Simulation summary

Task: estimate the r²SCANh result for Na4RuIr3Ge4 (P-42m).
Answer: volume per atom 19.6 A^3/atom

Task: estimate the r2SCAN result for MgZnSeS (P3m1).
Answer: volume per atom 22.8 A^3/atom

In the lab, Sr4Ru3O10 (Cmce) shows a volume of 12.87 Å³/atom (diffraction).
Q: What does r2SCAN give for Ruddlesden–Popper Sr4Ru3O10 (Cmce)?
A: The volume per atom is 12.8 A^3/atom.

Q: What does r2SCAN give for CmHf6TaO16 (P1)?
A: The volume per atom is 12.0 A^3/atom.

Q: What does r²SCAN+U give for Ca4Fe14O25 (P321)?
A: The volume per atom is 11.5 A^3/atom.

Q: What does revTPSS give for In8Ge7O24(CO4) (P1)?
A: The volume per atom is 12.7 A^3/atom.

Q: What does r²SCAN+rVV10 give for CsNb3O6 (R-3)?
A: The volume per atom is 16.9 A^3/atom.

Q: What does r2SCAN give for TiNbGaGe3 (C2)?
A: The volume per atom is 16.1 A^3/atom.